DFT results

triclinic AuCs₂Cu₃F₁₁ in No. 1 was studied in r2SCAN+U, where its atomic volume equals 17.1 A^3/atom.
Within r2SCAN meta-GGA, orthorhombic Cu₄Si₃ in No. 38 is found to have an atomic volume of 13.8 A^3/atom.
monoclinic HfPZn in No. 11 was studied in r2SCAN+rVV10, where its atomic volume equals 16.9 A^3/atom.
tetragonal CuF₄Sc₂Te₂ in No. 99 was studied in r2SCAN+rVV10, where its atomic volume equals 20.1 A^3/atom.
monoclinic In₆Nb₃Si in No. 8 was studied in r2SCAN meta-GGA, where its atomic volume equals 22.4 A^3/atom.
Within r2SCAN+U+rVV10, FeSn(SeO3)2 in P63/mmc is found to have an atomic volume of 16.8 A^3/atom.
Within r2SCAN meta-GGA, AgHf2O3(BO3) in Pc is found to have an atomic volume of 11.1 A^3/atom.
hexagonal N₅Ti₃V₂ in No. 194 was studied in r2SCAN meta-GGA, where its atomic volume equals 9.3 A^3/atom.
When VN (Fm-3m) is measured, the volume is 8.79 Å³/atom (diffraction). Within r2SCAN meta-GGA, WC-type VN in P-6m2 is found to have an atomic volume of 8.5 A^3/atom.
CoPtGa2O6 in R-3m was studied in r2SCAN+U, where its atomic volume equals 11.4 A^3/atom.
CaMn3O4 in P63mc was studied in r2SCAN meta-GGA, where its atomic volume equals 13.9 A^3/atom.
Within r2SCAN meta-GGA, Ba3ZrO5 in P4/ncc is found to have an atomic volume of 19.8 A^3/atom.
orthorhombic O₆Sn₂Zr in No. 29 was studied in r2SCAN+rVV10, where its atomic volume equals 12.0 A^3/atom.
As measured, C2Ca (P-1) has a volume of 16.32 Å³/atom (diffraction). Within r2SCAN meta-GGA, tetragonal C₂Ca in No. 136 is found to have an atomic volume of 14.3 A^3/atom.
Within r2SCAN+rVV10, monoclinic Co₂Se₅Y₂ in No. 12 is found to have an atomic volume of 21.6 A^3/atom.
tetragonal KCuFe₂Se₄·H₂O in No. 76 was studied in r2SCAN meta-GGA, where its atomic volume equals 21.1 A^3/atom.